Computed values

r²SCAN gives Ru8Si3Ge9 [#1] (remark: doubtful: the cells may differ in a second way, such as a distortion that only some of them made, so their differences needn't come from the stated change) a hole effective mass m_h* harmonically averaged over directions of 0.285 m₀ and a ΔH_mix relative to Ru2Ge3 (P-4c2) and Ru2Si3 (P-4c2) of 8.626 meV per atom.
HSE06 predicts that an indium-for-manganese substitution (InMn) in Tl2MnSnCl6 [#148] (sublattice concentration 1/4) (remark: not the ground state) has a net spin magnetisation per cell of 16 μ_B and a maximum atom-resolved spin moment of 4.550 μ_B.
PET-OMat-S (machine-learned potential) predicts that PdPt5Ge3 [#38] (remark: doubtful: the cell and its end members may not have kept one structure) has a ΔH_mix relative to Pt2Ge (P-62m) and Pd2Ge (P-62m) of -19.24 meV per atom.
optB86b-vdW gives Se substituting for Br in TaCl3Br [Immm] (1 in 8) (remark: doubtful) a theoretical largest energy gap near the Fermi level of 0.550 eV.
HSE06 gives CdAs2 [#33] a volume per atom of 27.5 Å³ per atom.
rVV10 predicts that a sheet of As2S2Se [P21/c] (1 layer) has an electron band mass of 0.73 m₀.
r²SCAN predicts that the (0001) facet of Pt2NiCu9 [#164] (slab thickness = 18.8 Å) has an average nearest-neighbor distance ⟨d_NN⟩ of 2.533 Å, a slab thickness between the outermost nuclei of 16.74 Å and a minimum atomic pair distance r_min of 2.516 Å.
HSE06 gives K2CuBr3 [#62] a theoretical largest energy gap near the Fermi level of 3.634 eV and a theoretical E_LUMO − E_HOMO of 3.634 eV.
r²SCAN predicts that FrPbBi [#44] has a formation energy per atom of -0.39 eV per atom.
HSE06 predicts that a neutral zirconium vacancy (VZr) in Hf3Zr3PdSb2 [#157] (27-site supercell, all Δμ = 0 relative to the elemental phases) (remark: doubtful: it includes the strain energy of another functional's geometry) has a formation energy of 3.30 eV.
HSE06+D3(BJ) gives ZrTiSe2Te2 [#10] (remark: doubtful: it includes the strain energy of another functional's geometry) a formation energy per atom of -1.13 eV per atom.
LDA gives a neutral Zn vacancy (site 3 of 4) in Mg3Zn4S2Se5 [R3m] (42-atom cell) (remark: doubtful) a net spin magnetisation per cell of 0.000 μ_B.
r²SCAN predicts that a tantalum-for-molybdenum substitution (Ta_Mo) in VMoO5 [#85] (sublattice concentration 1/4) has an electronic DOS in a window of about ±0.4 eV centered on the Fermi energy of 0.128 states/eV per atom, a spin polarization around the Fermi energy of 98.20 %, a net spin magnetisation per cell of 3 μ_B and a maximum atom-resolved spin moment of 0.544 μ_B.
PET-OMat-S (machine-learned potential) gives the (110) facet of Mg4Au3Ga [#123] (slab thickness = 9.3 Å) a specific surface energy of 0.73 J/m2.
r²SCAN+D3(BJ)-ATM gives an arsenic-for-selenium substitution (AsSe) (site 2 of 2) in a sheet of Mo2SSe2Te (sublattice concentration 1/12) a substitutional energy of 1.78 eV.
BLYP predicts that a neutral Mn-on-Sn antisite in ZnMn2SnO6 [R3] (40-atom cell, from the pure elements) (remark: doubtful: it includes the strain energy of another functional's geometry) has a formation energy of -1.42 eV.
r²SCAN predicts that the (100) facet of CdSnWO6 [#102] (slab thickness = 7.3 Å) has an EA of 5.15 eV.
r²SCAN gives a neutral Cl interstitial in KNiIrCl6 [P312] (27-atom cell) a theoretical largest energy gap near the Fermi level of 1.465 eV and a theoretical E_LUMO − E_HOMO of 0.131 eV.
optB88-vdW gives the (11-20) facet of RhPd [#156] (slab thickness = 5.4 Å) an electronic DOS in a window of about ±0.2 eV centered on the Fermi energy of 1.823 states/eV per atom.
r²SCAN predicts that an iron-for-calcium substitution (FeCa) in scheelite-type CaMoO4 (sublattice concentration 1/4) has a substitutional energy of 5.94 eV.
r²SCAN+D3(BJ) predicts that Cd substituting for Al (site 2 of 7) in Al7P3As4 [R3m] (1 in 21) (remark: doubtful) has a substitutional energy of 1.95 eV.
r²SCAN predicts that a neutral palladium vacancy (VPd) in MoPd12 [#204] (supercell of 26 atoms) has an electronic DOS in a window of about ±0.4 eV centered on the Fermi energy of 1.103 states/eV per atom.
HSE06 gives the (001) facet of Na2CdSiSe4 [#121] (slab thickness = 9.9 Å) an average nearest-neighbor distance ⟨d_NN⟩ of 2.521 Å, a slab thickness between the outermost nuclei of 9.472 Å and a minimum atomic pair distance r_min of 2.267 Å.
r²SCAN predicts that the (010) surface of RuRh2Co2Al5 [Cm] (4.1 Å film) has a specific surface energy of 2.27 J/m2.
r²SCAN+D3(BJ) gives VSe2 [P63/mmc] a lattice constant a of 3.364 Å, a c-axis length of 24.86 Å, a D_calc of 5.696 g/cm³, an average nearest-neighbor distance ⟨d_NN⟩ of 2.489 Å and an average interlayer spacing of 6.216 Å.
r²SCAN+SOC predicts that the (11-20) facet of NaLi2LaP2 [#164] (slab thickness = 10.7 Å) (remark: doubtful: it includes the strain energy of another functional's geometry) has a specific surface energy of 0.96 J/m2.
HSE06 gives a neutral H interstitial in SnSi6 [C2/m] (42-atom cell) a theoretical E_LUMO − E_HOMO of 0.000 eV.
HISS+SOC predicts that the (010) surface of BaPbHgO2Br2 [Cm] (8.2 Å film) has a valence band maximum below the vacuum level of 6.23 eV.
SevenNet-l3i5 (machine-learned potential) predicts that CeTi2O6 [#162] has a formation energy per atom of -3.15 eV per atom. Measurements on CeTi2O6 (C2/m) find a formation enthalpy of -2949 kJ/mol, or -3.396 eV/atom (298 K, oxide melt drop solution calorimetry).
HSE06 gives the (11-20) facet of Mg2HgZnS4 [#156] (slab thickness = 4.0 Å) an EA of 3.31 eV.
r²SCAN gives a sheet of MgSnSi2O6 (remark: doubtful) a valence band maximum below the vacuum level of 4.80 eV.
HSE12s gives the (110) facet of BaPt3As [#63] (slab thickness = 10.9 Å) (remark: doubtful: it includes the strain energy of another functional's geometry) a specific surface energy of 0.63 J/m2.